Simulation summary

Formula	Space group	Case	Functional	Calculated energy gap [eV]	experiment
SrInGaO4	Imma	-	r²SCANh	3.21	-
LuVO3 perovskite	-	(001) slab, 7.7 Å film	WC	0.00	-
CsNaHgTe2	I-4m2	-	HISS+SOC	1.13	-
Mg2LaPd2	I4/mmm	(100) slab, 8.2 Å film	HSE06	0.00	-
ordered Mg0.5Zn0.5O	P-6m2	-	HSE06	2.96	Mg0.5Zn0.5O (alloy, P63mc): band gap = 4.5 eV (film)
MgRu2Sn2	P4/mbm	(100) slab, 7.4 Å film	HSE06	0.00	-
Ge4Bi3SbS4Te6	Cm	-	HSE06	0.78	-
Pd4Cu5	I4/mmm	(110) slab, 22.6 Å film	HSE06	0.00	-
In2Sn2BiSb	P-4m2	-	HSE06	0.00	-
BiSbSeTe2	R-3m	sheet, 1 layer	HISS+SOC	0.65	-
AgZnGa	P3m1	(11-20) surface, 4.4 Å film	r²SCAN+D3(BJ)-ATM	0.00	-
Mg2HfGa5	I4/mmm	(100) slab, 6.0 Å film	PBEsol	0.00	-
Sb2SSeTe	C2/m	two-dimensional structure, 2 layers	LDA	0.17	-
Ba2IrNiZn6	R-3m	(10-10) slab, 7.6 Å film	HISS	0.00	-
Pb3O4	Pbam	(100) slab, 17.0 Å film	LDA	1.29	bulk Pb3O4 (P42/mbc): band gap = 2.1 eV (diffuse reflectance spectroscopy)
LaPTe	-	film, in (010) orientation,, about 8 Å thick (on the ordered crystal's own axes), with S for the outermost Te	HSE06	0.41	-
Fe3Ga2Si4	Cmcm	-	r2SCAN	0.00	-
RuZn6	Fm-3m	-	HSE06	0.00	-
Cs2PdHgCl6	I4/mmm	-	HSE06	2.89	-
Pt3Cu4	I4/mmm	(101) slab, 8.2 Å film	HSEsol	0.00	-
PtSbSe	P3m1	(11-20) slab, 11.7 Å film	BEEF-vdW	0.00	-
In3B2PAs4	Imm2	(010) slab, 7.6 Å film	r²SCAN+D4	0.00	-
LaYO3	R-3	-	DSH	6.55	-
Li4CuNCl2	Immm	-	LDA	1.14	-